Calculated properties

According to PET-OMat-S+D3(BJ) (machine-learned potential), the indium aluminum nitride InAl2N3 (No. 119) has a volume of 12.0 Å³ per atom.
According to PBEsol, rutile tin dioxide ((001)-plane biaxial strain: -0.5%) has a volume of 12.1 Å³ per atom. As measured, unstrained SnO2 (P42/mnm) has a volume of 11.92 Å³/atom (diffraction).
At the r2SCAN level, Li8TeO3 (No. 221) shows a volume of 11.6 Å³ per atom.
At the GFN1-xTB (tight binding) level, zinc-blende AlAs (F-43m) (+0.8% biaxial strain in the (111) plane) shows a volume of 21.9 Å³ per atom. Experimentally, unstrained AlAs (F-43m) has a volume of 22.67 Å³/atom (diffraction).
According to WC, PdAuSnSb (P3m1) has a volume of 21.8 Å³ per atom.
At the PBEsol level, HfTi3Ni4Sn4 (P-43m) shows a volume of 17.2 Å³ per atom.
According to PBEsol, the Ta-Ti-Rh compound TaTiRh6 (No. 225) has a volume of 14.0 Å³ per atom.
According to MACE-MPA-0 (machine-learned potential), GeSiO4 (No. 82) has a volume of 16.3 Å³ per atom.
At the PBEsol level, sodium chloride shows a volume of 21.9 Å³ per atom. When it is measured, the volume is 22.19 Å³/atom (diffraction).
At the PET-OMat-S (machine-learned potential) level, Al2PSb (No. 115) (+1% axial strain in the [100] direction) shows a volume of 25.3 Å³ per atom.
According to RPBE, AlB2-type magnesium diboride (No. 191) (-0.5% axial strain in the [11-20] direction) has a volume of 9.9 Å³ per atom. Experimentally, unstrained MgB2 (P6/mmm) has a volume of 9.68 Å³/atom (diffraction).
According to PET-OMat-S (machine-learned potential), HfZrCSi (P4/mmm) has a volume of 16.1 Å³ per atom.